Crystal & Space group & Method & Formation energy [eV/atom] & experimental value \\
\hline
AlCdSbTe & R3m, #160 & DFT (r2SCAN) & -0.40 & - \\
CsHf₂LiS₅ & Cm, #8 & r2SCAN+rVV10 & -1.76 & - \\
InS₂Y & R-3m, #166 & r2SCAN+rVV10 & -1.63 & - \\
LiCa2Ga & Fm-3m & DFT-PBEsol & -0.28 & - \\
NaSn & P4/mmm, #123 & DFT-PBEsol & -0.18 & NaSn (I41/acd): formation enthalpy -46.02 kJ/mol (298 K, acid solution calorimetry) \\
Mg₃NiPt₂Sn₃ & I-4m2, #119 & DFT (r2SCAN) & -0.57 & - \\
ZnAl2Te4 & I-4 & DFT (r2SCAN) & -0.58 & - \\
CaO₆SrTe₂ & P-1, #2 & DFT (r2SCAN) & -2.05 & - \\